First-principles data

crystal	space group	case	theory	remark	result	expt.
Ba₂CaScTi₂O₉	P-3m1	-	LDA	-	E_form -3.4 eV per atom	-
PtPd₂Ni₅Si₄	Pm	Si-site As (next to 5 Ni, 2 Pd and 2 Pt), site fraction 1/8	HSE06	-	substitution energy E_sub 0.9 eV	-
Au₃CuIn₂Sn₆	P-3m1	(10-10) surface, 11.4 Å thick film	PBEsol	-	mean density of states in a window of roughly ±0.2 eV centred on EF 0.404 states/eV per atom	-
La₂S₃	R-3c	-	r2SCAN	-	elastic tensor component C44 20.69 GPa; ν (Hill average) 0.355; speed of sound (longitudinal, polycrystalline) 4.496 km s⁻¹; polycrystalline transverse sound velocity 2.129 km s⁻¹; Debye temperature ΘD from the average sound velocity 230.2 K	La2S3 (I-43d): Debye temperature 320 K (calorimetric, adiabatic calorimetry)
YScCS	P6₃mc	-	PBEsol	-	calculated VBM–CBM gap 0.0 eV	-
NiYb	Pnma	(010) surface, 5.8 Å thick film	r2SCAN	-	work function φ 3.2 eV	-
ordered KNaS₀.₅Se₀.₅	P4mm	neutral K self-interstitial, 24-atom supercell, referenced to the pure elements	r2SCAN	-	E_form 2.2 eV	-
Ti₅Nb₃C₄	Cm	neutral Nb vacancy (site 2 of 2), 24-atom supercell, referenced to the pure elements	r²SCAN+rVV10	-	E_form 4.1 eV	-
Ta₈Sn	I4/mmm	(100) surface, 19.6 Å thick film	r2SCAN	-	mean density of states in a window of roughly ±0.2 eV centred on EF 0.969 states/eV per atom	-
Cu₂CoGeS₄	I-42m	Ge-site Al, site fraction 1/4	MACE-MPA-0+D3(BJ) (machine-learned potential)	not the ground state	substitution energy E_sub -1.6 eV	-
SbTeCl	P3m1	sheet, 3 monolayers	HSE06+D3(BJ)	-	calculated VBM–CBM gap 0.0 eV	-
MgBe₂Te₃	Cc	(010) surface, 6.3 Å thick film	HSE06	-	calculated smallest direct gap 2.685 eV	-
HgTe	P3221	-	CAM-B3LYP	-	calculated width of the largest electronic gap close to EF 3.886 eV; calculated energy gap between occupied and unoccupied states 3.886 eV	HgTe (phase not stated): band gap 0.0 eV (zero-gap material)
Cu₂CdSiSe₂Te₂	Fmm2	Cu-site Ag, dopant: Ag, 6.25%	HSE06	-	calculated width of the largest electronic gap close to EF 1.173 eV; calculated energy gap between occupied and unoccupied states 1.173 eV	-
ordered ZrSe₁.₅Te₀.₅	Cc	-	rev-vdW-DF2	-	average volume per atom 27 Å³/atom	-
ordered Cs₁.₅Rb₀.₅LiSb	Pm	-	vdW-DF-C09	-	me* 0.17 m₀	-
CuSn₂GaO₄	C2/m	(100) surface, 16.9 Å thick film	HISS	doubtful: it includes the strain energy of another functional's geometry	surface energy 0.2 J/m^2	-
Mg₂IrCuO₆	R3	neutral Cu vacancy, 40-atom supercell, referenced to the pure elements	rev-vdW-DF2	doubtful: it includes the strain energy of another functional's geometry	E_form 2.8 eV	-
La₄NiPdN₄	Cmmm	-	r2SCAN	-	polycrystalline transverse sound velocity 2.699 km s⁻¹; Debye temperature ΘD from the average sound velocity 346.0 K	-
GaAl₅As₄Sb₂	P2	-	SevenNet-l3i5+D3(BJ) (machine-learned potential)	-	E_form -0.3 eV per atom	-
MoNiP	Pnma	(010) surface, 10.9 Å thick film	r2SCAN	-	surface energy 2.1 J/m^2	-
MnAl2Ge	Cmcm	(001) surface, 11.8 Å film	HSE12	doubtful	work function φ 4.0 eV	-
Ti₂RhC	R-3m	(11-20) surface, 5.9 Å thick film	HSE12	-	calculated VBM–CBM gap 0.0 eV	-
BaMnCO₃F₂	P6₃/m	-	HSE06	-	calculated width of the largest electronic gap close to EF 5.471 eV; calculated energy gap between occupied and unoccupied states 5.471 eV; maximum local spin moment 4.352 Bohr magnetons	-
V₃Ga₂N	P4₁32	N-site C, site fraction 1/4	HSE06	-	mean density of states in a window of roughly ±0.4 eV centred on EF 0.377 states/eV per atom	-
MgAg₂TiSe₄	I-4	-	MACE-MPA-0 (machine-learned potential)	-	Hill shear modulus 11.12 GPa; E_Hill 30.49 GPa; elastic tensor component C11 49.74 GPa; elastic tensor component C12 34.86 GPa; elastic tensor component C13 34.86 GPa; elastic tensor component C33 46.75 GPa	-
TiFe₃Al₂	P4/mmm	neutral Al on the Ti site, 24-atom supercell	PBEsol	-	mean density of states in a window of roughly ±0.4 eV centred on EF 1.070 states/eV per atom; spin polarization P close to the Fermi level -47.73 %; M_tot per cell 6.049 Bohr magnetons; maximum local spin moment 0.878 Bohr magnetons	-
Ba₂IrZnN	P4/mmm	Zn-site Cu, dopant: Cu, 25%	optPBE-vdW	-	mean density of states in a window of roughly ±0.4 eV centred on EF 0.521 states/eV per atom	-
Cd2Ir2AlSn3	Cm	-	r2SCAN	-	mean separation ⟨d⟩ between tin and its 12 closest neighbors 3.086 angstrom; mean separation ⟨d⟩ between aluminum and its 12 closest neighbors 3.002 angstrom	-
Lu₂Si₂O₇	P2₁/c	(010) surface, 15.9 Å thick film	HSE06	-	calculated smallest direct gap 5.735 eV	bulk Lu2Si2O7 (C2/m): optical gap 7.15 eV (10 K, exciton peak in synchrotron VUV luminescence excitation)
TiRuAl₂	F-43m	Ti-site Sc, site fraction 1/16	LAK	doubtful: it includes the strain energy of another functional's geometry	substitution energy E_sub 0.6 eV	-
BaCo₂Ga₅	Immm	(100) surface, 4.0 Å thick film	HSE06	doubtful: it includes the strain energy of another functional's geometry	surface energy 1.0 J/m^2	-